Task: estimate the PET-MAD-S 1.6 (machine-learned potential) result for Bi incorporated on the S sublattice (site 1 of 5) in ordered NbWS<sub>2.5</sub>Se<sub>1.5</sub> (space group P3m1) (1 in 15) (remark: doubtful: it includes the strain energy of another functional's geometry).
Answer: substitution energy 2.15 eV

Task: estimate the r2SCAN+rVV10 result for V<sub>2</sub>InYO<sub>8</sub> (space group I-4).
Answer: computed E<sub>gap</sub> 2.42 eV

Task: estimate the DFT-r2SCAN result for the (010) surface of CoNiGeSi (space group Pmn21) (15.8 Å film) (remark: doubtful: it includes the strain energy of another functional's geometry).
Answer: surface energy σ 2.35 J/m²

Q: What does DFT-PBEsol give for the ZnCd<sub>2</sub>STe<sub>2</sub>(11-20) surface (space group P3m1) (4.3 Å film)?
A: The surface energy σ is 0.25 J/m².

Task: estimate the DFT-PBEsol result for the ordered Hf<sub>0.5</sub>Ti<sub>0.5</sub>O<sub>2</sub>(100) surface (space group C2) (9.7 Å film).
Answer: mean nearest-neighbour (NN) spacing 1.882 Å, vertical distance between the film's topmost and bottommost nuclei 9.123 Å and shortest interatomic contact 1.790 Å

Task: estimate the DFT (LDA) result for the (010) surface of Si2CGe (space group Cm) (5.2 Å film) (remark: doubtful: it includes the strain energy of another functional's geometry).
Answer: surface energy σ 1.50 J/m²

Q: What does DFT-PBE give for the YNa<sub>3</sub>Cl<sub>6</sub>(11-20) surface (space group R-3) (14.1 Å film)?
A: The valence band maximum below the vacuum level is 6.99 eV.

Q: What does DFT-r2SCAN give for the (001) surface of low cristobalite (SiO<sub>2</sub>) (8.8 Å film)?
A: The valence band maximum below the vacuum level is 8.42 eV.
Measurements on SiO2 (amorphous) find an ionisation energy of 9.4 eV.

Task: estimate the DFT (LDA) result for the (001) surface of Ni (space group Fm-3m) (8.7 Å film).
Answer: WF 5.31 eV
When the (001) surface of Ni (Fm-3m) is measured, the work function is 5.22 eV ((001) face).

Task: estimate the DFT-r2SCAN result for Mg incorporated on the Lu sublattice in LuY<sub>2</sub>LaO<sub>6</sub> (space group P3m1) (1 in 4).
Answer: computed widest band gap in the vicinity of the Fermi level 4.225 eV and computed E<sub>gap</sub> (HOMO-LUMO) 0.000 eV

Task: estimate the DFT-PBEsol result for the (11-20) surface of Si2GeSn (space group P3m1) (6.1 Å film, hydrogen-capped).
Answer: valence band maximum below the vacuum level 5.06 eV

Task: estimate the DFT-PBE result for Se substituting for S (4-fold site) in LaMo6S8 (space group R-3) (1 in 16).
Answer: substitution energy 0.40 eV

Task: estimate the DFT-PBE result for Si incorporated on the Sb sublattice in GaMg<sub>6</sub>Sb (space group Pmm2) (1 in 4).
Answer: average DOS within approximately ±0.4 eV of the Fermi level 0.422 states/eV per atom

Task: estimate the r2SCAN+D3(BJ) result for a sheet of NbMoSe4 (space group Cm) (2 layers).
Answer: energy of cleavage 0.50 J/m²

Q: What does PET-OMat-S (machine-learned potential) give for the (11-20) surface of MgBC (space group P-6m2) (10.0 Å film)?
A: The surface energy σ is 1.34 J/m².

Q: What does DFT-PBEsol give for the AgCoSb<sub>2</sub>(10-10) surface (space group P-3m1) (13.9 Å film)?
A: The average DOS within approximately ±0.2 eV of the Fermi level is 0.621 states/eV per atom.

Task: estimate the rSCAN result for the wurtzite BP(10-10) surface (8.3 Å film).
Answer: valence band maximum below the vacuum level 5.34 eV

Task: estimate the DFT-PBEsol result for the ordered Cs<sub>0.5</sub>K<sub>0.5</sub>Br(11-20) surface (space group P-3m1) (4.7 Å film).
Answer: valence band maximum below the vacuum level 6.17 eV

Q: What does r2SCAN+D3(BJ) give for ordered W<sub>0.75</sub>Mo<sub>0.25</sub>Se<sub>1.25</sub>S<sub>0.25</sub>Te<sub>0.5</sub> (space group Pm)?
A: The electron effective mass is 0.70 m_0.

Q: What does PBE+D3(BJ) give for Bi incorporated on the Mo sublattice in ordered W<sub>0.5</sub>Mo<sub>0.5</sub>SSe (space group P-6m2) (1 in 4)?
A: The unit-cell edge length a is 3.322 Å, the c lattice constant is 12.20 Å, the average distance from the impurity site to the 6 nearest atoms is 2.639 Å and the relative change in volume per atom is 5.183 %.

Task: estimate the SevenNet-0+D3(BJ) (machine-learned potential) result for a neutral Sb vacancy in InSbSeTe2 (space group R3m) (35-atom cell, from the pure elements).
Answer: E<sub>form</sub> 1.19 eV

Task: estimate the DFT-PBE result for the AlTiAs(010) surface (space group Fdd2) (8.9 Å film).
Answer: average DOS within approximately ±0.2 eV of the Fermi level 0.817 states/eV per atom

Task: estimate the DFT-PBE result for Fe2TeO6 (space group P42/mnm) (remark: not the ground state).
Answer: unit-cell edge length a 4.676 Å and c lattice constant 8.961 Å
In the lab, it shows a = 4.601, c = 9.087 Å (diffraction).

Task: estimate the DFT-r2SCAN result for a sheet of TaSn2SSe5 (remark: doubtful).
Answer: WF 5.71 eV

Q: What does AM05 give for ZnCd<sub>2</sub>Mg<sub>3</sub>O<sub>6</sub> (space group C2/m) (remark: doubtful: it includes the strain energy of another functional's geometry)?
A: The ΔE<sub>mix</sub> vs. C2/m Mg<sub>5</sub>ZnO<sub>6</sub> and C2/m Cd<sub>5</sub>ZnO<sub>6</sub> is 45.47 meV/atom.

Task: estimate the HSE06@PBE result for SrAu2O4 (space group I41/a).
Answer: computed widest band gap in the vicinity of the Fermi level 3.222 eV and computed E<sub>gap</sub> (HOMO-LUMO) 3.222 eV

Task: estimate the SevenNet-l3i5 (machine-learned potential) result for NiCoRu<sub>2</sub> (space group Pmmm).
Answer: lowest zone-centre optic mode frequency (negative when imaginary) 34.31 cm^-1

Task: estimate the DFT-PBEsol result for Zr incorporated on the Sc sublattice (site 2 of 2) in ordered ScGa<sub>0.5</sub>Al<sub>0.5</sub>O<sub>3</sub> (space group R3) (1 in 8).
Answer: net magnetic moment of the simulation cell (spin only) 0.997 Bohr magnetons and largest local magnetic moment (spin contribution) 0.249 Bohr magnetons

Q: What does DFT-PBEsol give for Sn incorporated on the Cd sublattice (site 2 of 3) in ordered Cd<sub>0.5</sub>Zn<sub>0.5</sub>O (space group P3m1) (16.7% Sn)?
A: The unit-cell edge length a is 3.366 Å, the c lattice constant is 17.10 Å, the average distance from the impurity site to the 4 nearest atoms is 2.295 Å and the relative change in volume per atom is 1.082 %.

Task: estimate the DFT-PBE result for V substituting for Zr in ZrP2 (space group Pnma) (1 in 8).
Answer: substitution energy 2.34 eV

Q: What does DFT-PBEsol give for the (001) surface of rock-salt SnAs (space group Fm-3m) (11.4 Å film)?
A: The WF is 4.58 eV.

Q: What does PW91 give for the ordered InTe<sub>0.5</sub>S<sub>0.5</sub>(100) surface (space group Pmn2<sub>1</sub>) (8.4 Å film)?
A: The computed E<sub>gap</sub> is 0.77 eV.